Simulation summary

Task: estimate the DFT-PBEsol result for Ba2LaBiO6 (Fm-3m).
Answer: lowest optical phonon at the zone centre (negative if imaginary) -149.0 cm⁻¹, mean electronic relative permittivity 4.894, long-wavelength refractive index (mean over directions) 2.212 and birefringence (extraordinary less ordinary index) 0.000

Q: What does DFT-PBEsol give for trigonal ordered In0.25Al0.75Sb (P3m1)?
A: The formation energy is -0.08 eV/atom.

Task: estimate the HSE03 result for Ru2PtAl3 (Cmmm) (at 4.5 GPa).
Answer: lowest optical phonon at the zone centre (negative if imaginary) 116.6 cm⁻¹

Task: estimate the PET-OMAD-S (machine-learned potential) result for orthorhombic PtCuPSe2 (Cmc21).
Answer: formation energy -0.40 eV/atom

Q: What does WC give for rhombohedral ordered Ba0.5Ca0.5S (R-3m) (-0.8% isotropic strain within the (0001) plane)?
A: The volume is 26.8 Å³/atom.

Q: What does DFT-PBEsol give for Re4S4Te3Se (R3m)?
A: The volume is 20.4 Å³/atom.

Task: estimate the PBEsol+SOC result for orthorhombic IrRu3 (Cmmm).
Answer: density of states within about 0.2 eV of the Fermi level 0.944 states/eV per atom and mean Fermi velocity 6.285 10⁵ m/s

Task: estimate the r2SCAN+rVV10 result for rhombohedral ordered Zr0.75Ti0.25S2 (R-3m).
Answer: volume 22.6 Å³/atom

Q: What does PET-OMat-S (machine-learned potential) give for orthorhombic Mg5Au3 (Cmmm)?
A: The formation energy is -0.51 eV/atom.

Q: What does EAM (force field) give for tetragonal Co4Pt5 (I4/mmm) (remark: without LO-TO splitting)?
A: The highest zone-center phonon frequency is 223 cm-1.

Q: What does r2SCAN+SOC give for L12 Au3Cu?
A: The volume is 16.0 Å³/atom.
Measurements on Au3Cu (Pm-3m) find a volume of 17.07 Å³/atom (diffraction).

Task: estimate the rVV10 result for tetragonal Ca3AsBrCl2 (P4/mmm) (remark: without LO-TO splitting).
Answer: highest zone-center phonon frequency 246 cm-1

Q: What does DFT-PBEsol give for trigonal In3GaNAs3 (P3m1)?
A: The lowest optical phonon at the zone centre (negative if imaginary) is 33.60 cm⁻¹.

Task: estimate the DSH result for orthorhombic KAuSeS (Pmc21).
Answer: calculated band gap 2.18 eV

Q: What does r2SCAN+D3(BJ) give for monoclinic Hf2PtSe3STe2 (Cm) (+3% isotropic strain within the (001) plane)?
A: The longest distance from Te to its first shell of neighbours is 2.943 Å and the strain normal to the (001) plane is -2.059 %.

Task: estimate the DFT-r2SCAN result for orthorhombic Rb2PdF3I (Amm2).
Answer: formation energy -2.09 eV/atom

Q: What does DFT-HSE06 give for trigonal MoTaNbC3 (P-3m1)?
A: The elastic constant C33 is 605.2 GPa, the elastic constant C44 is 270.0 GPa, the Poisson's ratio (Hill average) is 0.228, the longitudinal speed of sound in a polycrystal is 7.935 km/s, the transverse speed of sound in a polycrystal is 4.711 km/s and the elastic Debye temperature is 704.5 K.

Q: What does DFT-PBEsol give for trigonal In3Ga2AlN6 (P3m1) (remark: doubtful: the gap is so narrow that the bands may be inverted)?
A: The mean electron effective mass is 0.07 m_e.

Q: What does N12-SX give for Ge3S2Se (Immm)?
A: The calculated band gap is 0.20 eV.

Task: estimate the DFT-HSE06 result for tetragonal RuCuZn2 (P4/mmm).
Answer: density of states within about 0.2 eV of the Fermi level 0.248 states/eV per atom, mean Fermi velocity 6.154 10⁵ m/s, shear modulus (Hill average) 79.18 GPa, Young's modulus (Hill average) 203.8 GPa, elastic constant C11 255.4 GPa and elastic constant C12 87.58 GPa

Task: estimate the MEAM (force field) result for VPt (P4/mmm) (+2% uniaxial strain along [001]).
Answer: energy relative to the unstrained cell 7.353 meV/atom and uniaxial stress, positive in tension 7.047 GPa

Q: What does DFT-HSE06 give for tetragonal BePbZnCdS4 (I-4)?
A: The calculated band gap is 1.71 eV.

Task: estimate the DFT-r2SCAN result for orthorhombic WRh2 (Cmcm).
Answer: electron-phonon coupling constant λ 0.447 and electrons' mean free path at 300 K 4.748 nm

Task: estimate the r2SCAN+rVV10 result for rhombohedral In3GaAsBi3 (R3m).
Answer: volume 33.7 Å³/atom

Q: What does DFT-r2SCAN give for tetragonal TiSnTe4 (I-4)?
A: The volume is 37.7 Å³/atom.

Q: What does PET-OMat-S+D3(BJ) (machine-learned potential) give for rhombohedral MgGeN2 (R-3m) (remark: without LO-TO splitting)?
A: The highest zone-center phonon frequency is 690 cm-1.

Task: estimate the HSE12+SOC result for tetragonal CaRuZn2 (P4/mmm).
Answer: volume 17.4 Å³/atom

Q: What does DFT-HSE06 give for rhombohedral BaGeF6 (R-3) (remark: doubtful)?
A: The hole mass (harmonic mean over directions) is 4.392 m_e.

Q: What does DFT-PBEsol give for delta-TaNO (+1.5% isotropic strain within the (001) plane)?
A: The volume is 13.1 Å³/atom.
Measurements on unstrained TaNO (P21/c) find a volume of 10.66 Å³/atom (diffraction).

Task: estimate the DFT-PBEsol result for rhombohedral ordered Mg0.8Zn0.2Se (R3m).
Answer: volume 25.4 Å³/atom

Q: What does DFT-HSE06 give for cubic IrRhZnAl (F-43m) (-0.8% isotropic strain within the (110) plane)?
A: The density of states within about 0.2 eV of the Fermi level is 0.188 states/eV per atom, the mean Fermi velocity is 12.10 10⁵ m/s, the energy relative to the unstrained cell is 2.371 meV/atom and the mean in-plane stress, positive in tension is -3.644 GPa.

Task: estimate the DFT-PBEsol result for cubic Mg2ScZn (F-43m).
Answer: elastic constant C44 55.53 GPa, Drude plasma energy (mean over directions) 4.722 eV, resistivity times mean free path, ρλ (mean over directions) 13.49 10⁻¹⁶ Ω m², Poisson's ratio (Hill average) 0.240, longitudinal speed of sound in a polycrystal 5.482 km/s and transverse speed of sound in a polycrystal 3.206 km/s